First-principles data

PET-OMat-S (machine-learned potential) run on Mn-Fe-Pt-Ni compound Mn2Fe3Pt2Ni3 (P4/mmm) (remark: not the ground state) finished: bulk modulus = 172 GPa
r2SCAN run on Cu2SiTe3 (Imm2), at 2 GPa finished: bulk modulus = 68 GPa
PET-OMat-S (machine-learned potential) run on CrWNi10 (Cm) finished: enthalpy of formation = 0.0 eV/atom
HSE06 run on vacancy-ordered double perovskite cesium hexabromotellurate(IV) (Fm-3m) finished: ν_VRH = 0.247, isotropic aggregate V_P = 1.831 km s⁻¹, polycrystalline shear wave velocity = 1.062 km s⁻¹, θ_D from elastic constants = 103.2 K
SG4 run on K-Cd-Pb compound K2CdPb (Cmcm) (remark: without LO-TO splitting) finished: highest Γ-point phonon frequency = 161 cm-1
PBE0-1/3 run on Mo2S5Te3W2 (P3m1) finished: theoretical band gap = 1.5 eV
PET-OMat-S (machine-learned potential) run on AuBa4Li3Pd4Zn4 (R3m) finished: G_VRH = 13.94 GPa, polycrystalline Young's modulus (Hill) = 37.17 GPa, elastic stiffness c11 = 70.35 GPa, elastic stiffness c12 = 36.65 GPa, elastic stiffness c13 = 19.63 GPa, elastic stiffness c33 = 51.83 GPa
rVV10 run on rock-salt SnTe (Fm-3m), -2.4% uniaxial strain along [001] finished: V/N = 33 A^3/atom; vs measured: unstrained SnTe (Fm-3m): volume = 31.11 Å³/atom (diffraction)
r2SCAN run on CFe2LaSi2Y (Cm), [010] axis strained uniaxially by +2.4% finished: V/N = 17 A^3/atom
r2SCAN run on Ca-Ag compound Ca2Ag (I4/mmm) finished: V/N = 31 A^3/atom
PBEsol run on Nb2Ru (I4/mcm) finished: density of states N(E) averaged over approximately E_F ± 0.2 eV = 1.083 states/eV per atom
rev-vdW-DF2 run on magnesium aluminum selenide (Mg2Al2Se5) (P-3m1), at 3 GPa finished: V/N = 22 A^3/atom
optPBE-vdW run on Ba-Ca-Cu-In compound BaCa2Cu2In2 (R-3m) finished: enthalpy of formation = -0.3 eV/atom
r2SCAN run on Br5ClHfRb2 (I4mm) finished: enthalpy of formation = -2.0 eV/atom
r²SCAN+rVV10 run on TiHf2TaSi4 (Pmmm) (remark: doubtful: it includes the strain energy of another functional's geometry) finished: enthalpy of formation = -0.4 eV/atom
r2SCAN run on Pd-Cu compound Pd5Cu3 (C2/m) finished: V/N = 14 A^3/atom
PET-OMat-S (machine-learned potential) run on Ni-Au-Zn compound Ni2AuZn (P4/mmm) finished: enthalpy of formation = -0.1 eV/atom
optB88-vdW run on TlGaSeTe (R3m) (remark: doubtful: the gap is so narrow that the bands may be crossed or inverted) finished: theoretical direct band gap = 0.209 eV
MS0 run on Ce2Cl5O2 (Cmmm), -1.5% (010) biaxial strain finished: energy relative to the unstrained structure = 5.948 meV/atom, mean in-plane normal stress in the tension-positive convention = -2.320 GPa
HSE06 run on BaFeLaO6Ti (I-4) (remark: not the ground state) finished: largest local spin magnetic moment μ_spin = 4.198 μ_B, median optical transition energy = 8.930 eV
HISS run on Pt-Ti compound PtTi (C2/m) (remark: doubtful: it includes the strain energy of another functional's geometry) finished: E − E(P213) = -42.07 meV/atom
HSEsol run on calcium iron carbide (CaFeC) (P4/nmm) finished: density of states N(E) averaged over approximately E_F ± 0.2 eV = 0.241 states/eV per atom
B3LYP run on C2H6Zn (P2_1/c), at 3 GPa finished: theoretical band gap = 5.9 eV
PBEsol run on Ag2SnTe3 (Cmc21) finished: V/N = 32 A^3/atom